* cubic CsPbF3 (space group Pm-3m), +1% uniaxial strain along [111], other dimensions held: GGA-PBE calculated smallest direct gap 2.902 eV
* cassiterite (SnO2): GGA-PBE volume 12.6 Å³/atom; vs measured: volume = 11.91 Å³/atom (diffraction)
* BaO2 (space group Pnma), at 4.5 GPa: r²SCAN calculated band gap 4.17 eV
* CrMnSi2 (space group Pmn21): LDA net moment 0.24 μB/atom
* Hf9W4Ni (space group P63/mmc): GGA-PBE largest spin moment on one atom 0.000 μB
* MoAg (space group Cmmm), -1.6% biaxial strain in the (100) plane: GGA-PBEsol (remark: doubtful) energy relative to the unstrained cell 1.138 meV/atom
* LaScO3 (space group C2/m), -0.5% biaxial strain in the (100) plane: GGA-PBEsol mean electron mass 1.01 m_e
* collinsite (Ca2MgH4P2O10), +2% biaxial strain in the (001) plane: GGA-PBEsol lattice constant a 5.550 Å, lattice constant b 5.818 Å, lattice constant c 6.734 Å, density 2.902 g/cm³, mean distance to the nearest neighbour 1.493 Å, shortest distance from Ca to its first shell of neighbours 2.388 Å; vs measured: Ca2MgH4P2O10 (P-1): a = 5.734, b = 6.78, c = 5.441 Å (single crystal, single-crystal diffractometry, on the paper's own axes); unstrained Ca2MgH4P2O10 (collinsite, P-1): density = 2.955 g/cm³ (single crystal, calculated from X-ray cell)
* Co3Pd2Ni2 (space group R3m): GGA-PBE density of states within about 0.2 eV of the Fermi level 1.310 states/eV per atom, spin polarisation near the Fermi level -72.46 %, largest spin moment on one atom 1.864 μB
* Mg2CaHgO4 (space group R3m), at 5 GPa: vdW-DF hole mass (harmonic mean over directions) 1.564 m_e
* Ag (space group Im-3m): PBEsol+SOC mean Fermi velocity 13.44 10⁵ m/s
* L12 Fe3Pt (space group Pm-3m): GGA-PBE volume 13.0 Å³/atom; vs measured: volume = 14.49 Å³/atom (diffraction)
* ZnSnF6 (space group Pm), -1% biaxial strain in the (100) plane: PBE+D3(BJ) longest distance from Sn to its first shell of neighbours 2.126 Å, strain normal to the (100) plane 0.587 %
* Hf2NbCr2N5 (space group R3m): r2SCAN+rVV10 net moment 0.46 μB/atom
* Pb (space group Fm-3m): r2SCAN+rVV10 volume 30.5 Å³/atom; vs measured: volume = 30.32 Å³/atom (diffraction)
* MgCdHfGeO6 (space group R3): GGA-PBEsol mean electron mass 0.33 m_e
* Ti2SSe3 (space group P-3m1), P-3m1 order with 25% unlike pairs: LDA (remark: doubtful: it includes the strain energy of another functional's geometry) energy of formation -1.24 eV/atom
* SnMgGe2N4 (space group Cm), -2.4% biaxial strain in the (001) plane: GGA-PBEsol volume 12.9 Å³/atom
* Au2Bi (space group Fd-3m), at 1.5 GPa: LDA density of states within about 0.2 eV of the Fermi level 0.225 states/eV per atom
* LuNbO4 (space group P-4m2), at 4 GPa: GGA-PBEsol hole mass (harmonic mean over directions) 1.436 m_e
* InScO3 (space group R32): SevenNet-l3i5 (machine-learned potential) elastic constant C44 65.44 GPa, Poisson's ratio (Hill average) 0.326, longitudinal speed of sound in a polycrystal 6.753 km/s, transverse speed of sound in a polycrystal 3.433 km/s, elastic Debye temperature 492.0 K
* Mg4SnGeSi2N8 (space group P1), +1% uniaxial strain along [001]: GGA-PBEsol longest distance from N to its first shell of neighbours 2.119 Å, mean transverse strain -0.334 %
* In3GaTe2Se2 (space group P3m1), +1.5% biaxial strain in the (0001) plane, other dimensions held: PBE+D3(BJ) mean distance to the nearest neighbour 2.707 Å, shortest distance from Ga to its first shell of neighbours 2.629 Å, longest distance from Ga to its first shell of neighbours 2.713 Å
* SnBiSbS4, two-dimensional crystal: GGA-PBEsol calculated band gap 0.56 eV